Computed values

We ran r2SCAN on orthorhombic CoAsS (Pmn2₁, no. 31) and found that its ΔE_f is -0.5 eV/atom. When Sc5Zn2Sb (I4/mcm) is calculated with r2SCAN+rVV10, the elongation of the Wulff polyhedron is 1, the degree of flatness of the equilibrium particle shape is 1.15, the area fraction of the dominant facet family in the Wulff shape is 15 %, the surface energy weighted by Wulff facet area fractions is 1.49 J/m2, the formation energy ΔE_f for a 5 nm crystallite is -0.300 eV/atom and the Wulff shape sphericity Ψ is 0.97. We ran r2SCAN on the (110) surface of orthorhombic Pt₂MnSi (Pnma, no. 62) and found that its surface formation energy is 1.4 J/m2. When orthorhombic SrNi₅As₃ (Cmcm, no. 63) is calculated with r2SCAN, the cell volume per atom is 15 Å3/atom. We ran r2SCAN on orthorhombic CuInSeS (I2₁2₁2₁, no. 24) and found that its bulk modulus B is 67 GPa. When alpha-BaCaAlF₇ is calculated with r2SCAN, the cell volume per atom is 13 Å3/atom. As measured, it has a volume of 13.59 Å³/atom (293 K, diffraction). We ran r2SCAN on HfZr5Si4 (P4/m) and found that its cell volume per atom is 19 Å3/atom. When the (20-1) surface of monoclinic Sb₂AsS₂ (C2/m, no. 12) is calculated with r2SCAN+rVV10, the ionization potential (IP) is 4.5 eV. We ran r2SCAN on the (012) surface of orthorhombic SrPdCd₄ (Pmma, no. 51) and found that its surface formation energy is 0.8 J/m2. When K2ZrTe3 (P21/c) is calculated with r2SCAN, the G is 6 GPa and the Young's modulus is 16 GPa. When Ga4Sb3As (I-42m) is calculated with r2SCAN+rVV10, the ΔE_f is -0.2 eV/atom. When TbOBr (R-3m) is calculated with rev-vdW-DF2, the crystal density is 6.67 g/cm3 and the energy relative to competing phases is 283 meV per atom. We ran HSE06 on tetragonal CuGa₃As₂Te₂ (P-4m2, no. 115) and found that its hole Fermi surface complexity factor (HSE06) is 0.7, its minimum effective mass of holes over all directions at the HSE06 level is 0.29 m₀, its largest principal hole effective mass (HSE06) is 0.58 m₀, its minimum vertical separation between the two highest valence bands near the VBM (HSE06) is 0.12 eV, its assured HSE06 complexity factor for holes is 0.7 and its assured hole DOS mass m_dh calculated with the HSE06 hybrid functional is 0.28 m₀. When interstitial Na in MgCd3Te4 (P-43m) is calculated with the study of a defect (r2SCAN+rVV10, against HSE06's band edges), the ΔE_f of the defect at midgap under optimal growth conditions for its formation is 0.29 eV and the interstitial E_f at E_F = E_g/2 (elemental chemical potential) is -0.90 eV. When Mn5Al (Cmmm) is calculated with r2SCAN (remark: the magnetic order is undecided), the net magnetic moment μ is 0.3 Bohr magnetons per atom. When the (21-1) surface of monoclinic FePtSb₄ (P2₁/c, no. 14) is calculated with r2SCAN, the workfunction is 4.6 eV.